Simulation summary

According to DFT-r2SCAN, Hf3N8TaZr3 (space group R-3m, No. 166) has a DOS near EF (about ±0.4 eV) of 0.277 states/eV per atom.
At the DFT-r2SCAN level, Mg3ZnGe2Si2O12 (space group P1) shows an effective mass of electrons of 0.42 m0.
According to DFT-r2SCAN, AsB24C5 (space group Cm, No. 8) (middle pair) (remark: doubtful: the cells may differ in a second way, such as a distortion that only some of them made, so their differences needn't come from the stated change) has a cell length a of 10.39 Å, a lattice parameter b of 11.44 Å and a c-axis length of 8.910 Å.
According to DFT-r2SCAN, the (100) surface of Zn2GaPN4 (space group I-4) (4.5 Å film) has a conduction band minimum below the vacuum level of 4.7 eV.
At the DFT-HSE06 level, a neutral vacancy on the phosphorus sublattice (next to 1 Al, 1 Ga and 2 In) in ordered In0.2Ga0.4Al0.4P (space group Cm, No. 8) (30-atom cell, from the pure elements) (remark: doubtful: it includes the strain energy of another functional's geometry) shows an E_f of 3.2 eV.
According to DFT-PBEsol, a neutral vacancy on the hafnium sublattice (6-fold site) in Hf3Si2 (space group P4/mbm, No. 127) (30-atom cell, Hf-rich) has an E_f of 4.1 eV.
According to DFT-PBEsol, AlInSe3 (space group Cc, No. 9) has an E_form of -0.6 eV/atom.
At the DFT-r2SCAN level, a neutral Sm vacancy in SmSF (space group P4/nmm) (24-atom cell) shows a DOS near EF (about ±0.4 eV) of 0.820 states/eV per atom, an electron spin polarization in an energy window around EF of 70.33 %, a net spin magnetic moment per cell of 32.16 Bohr magnetons and a largest single-site spin moment (m_max) of 4.947 Bohr magnetons.
At the DFT-PBEsol level, neutral vanadium on the phosphorus site (9-fold site) in HfP4V6 (space group P-6m2, No. 187) (33-atom cell, from the pure elements) shows an E_f of 4.5 eV.
At the DFT-r2SCAN level, a (110)-oriented ThSi2-type yttrium disilicide surface (8.3 Å film) shows a ⟨dNN⟩ of 2.568 Å, a film thickness t from the outermost nuclear positions of 7.129 Å and a minimum atomic pair distance r_min of 2.342 Å.
At the DFT-HSE06 level, a (100)-oriented ordered Cd0.25Zn0.75O surface (space group I-42m, No. 121) (9.4 Å film) shows a calculated direct gap Eg,dir of 1.496 eV. Experiment gives Cd0.25Zn0.75O (alloy, P63mc) a band gap of 2.46 eV (film, near-band-edge luminescence).
According to r²SCAN+rVV10, a 2D slab of WO2Cl2 (tungsten dichloride dioxide) (space group Cc, No. 9) (3 layers) has a cleavage energy Ecl of 0.2 J/m^2.
At the r²SCAN+SOC level, a (110)-oriented Cs2H2S4Th surface (space group P-1, No. 2) (13.1 Å film) (remark: doubtful: it includes the strain energy of another functional's geometry) shows a specific surface energy of 0.4 J/m^2.
At the DFT-HSE06 level, a tungsten dopant on an antimony site in As3Sb2TeY6 (space group P-1, No. 2) (1 in 6) (remark: doubtful: it includes the strain energy of another functional's geometry) shows a substitution energy E_sub of 7.7 eV.
At the PET-OMat-S (machine-learned potential) level, a (111)-oriented In2La6N surface (space group Fm-3m, No. 225) (5.8 Å film) shows a specific surface energy of 0.5 J/m^2.
According to DFT-r2SCAN, a (100)-oriented Co3Ta surface (space group I4/mmm, No. 139) (7.2 Å film) (remark: doubtful) has a work function φ of 4.4 eV.
According to BEEF-vdW, a (001)-oriented Ba2Li3N4Ta surface (space group C2/c, No. 15) (19.2 Å film) has a conduction band minimum below the vacuum level of 2.0 eV.
According to HSE12, a (001)-oriented ordered Sn0.5Ge0.5O2 surface (space group C2/m, No. 12) (14.8 Å film) has a calculated direct gap Eg,dir of 4.657 eV.
According to DFT-r2SCAN, the (100) surface plane of AmOCl (americium oxychloride) (space group P4/nmm, No. 129) (3.9 Å film) (remark: doubtful: it includes the strain energy of another functional's geometry) has a specific surface energy of 0.4 J/m^2.
According to MACE-MPA-0 (machine-learned potential), a neutral vacancy on the hafnium sublattice (site 2 of 2) in Hf3MgPd12 (space group P4/mmm, No. 123) (32-atom cell, from the pure elements) has an E_f of 4.5 eV.
According to MACE-MPA-0+D3(BJ) (machine-learned potential), ordered K2SiAs0.5P1.5 (space group Cm, No. 8) has a cell volume per atom of 27 A^3/atom.
At the TM level, a gallium dopant on a tin site in Bi2CaO6Sn (space group R3, No. 146) (1 in 4) (remark: doubtful: it includes the strain energy of another functional's geometry) shows a substitution energy E_sub of 1.4 eV.
According to DFT-r2SCAN, a (100)-oriented AuBr7Cs2 surface (space group I4/mmm, No. 139) (8.0 Å film) has a conduction band minimum below the vacuum level of 5.1 eV.
At the DFT-PBEsol level, Al2ScSi2 (space group P-3m1, No. 164) shows a cell volume per atom of 18 A^3/atom.